Calculated properties

At the PBE level, AlGaIn2N4 (space group P3m1) shows a volume of 13.5 Å³/atom. According to PET-OMat-S (machine-learned potential), SnGeSeTe (space group P4mm) has a volume of 28.7 Å³/atom. According to PBEsol, Au3Rb2KSb2 (space group R-3m) has a volume of 31.6 Å³/atom. According to SevenNet-0 (machine-learned potential), MoTi (space group Cmmm) has a volume of 16.1 Å³/atom. According to MACE-MPA-0 (machine-learned potential), Ni2LaNaO4 (space group Amm2) has a volume of 14.1 Å³/atom. At the r2SCAN level, Li4TeSeO8 (space group Amm2) shows a volume of 11.4 Å³/atom. At the PBEsol level, RuYMg (space group Cmcm) shows a volume of 19.6 Å³/atom. At the PBEsol level, Bi2KCsO6 (space group Fm-3m) shows a volume of 15.6 Å³/atom. At the PET-MAD-S 1.6+D3(BJ) (machine-learned potential) level, Al6AsP2Sb3 (space group Cm) shows a volume of 24.9 Å³/atom. According to PBE+U, TiHfSiGeO8 (space group I-4m2) has a volume of 11.0 Å³/atom. According to PET-OMat-S (machine-learned potential), tetragonal lead(II) titanate (space group P4mm) (remark: doubtful: it relaxed to a cell whose proportions differ from the given one's by over 8%) has a volume of 14.0 Å³/atom. Experiment gives PbTiO3 (P4mm) a volume of 12.63 Å³/atom (diffraction). At the MACE-MPA-0 (machine-learned potential) level, AuNa3O (space group Pm-3m) shows a volume of 20.5 Å³/atom.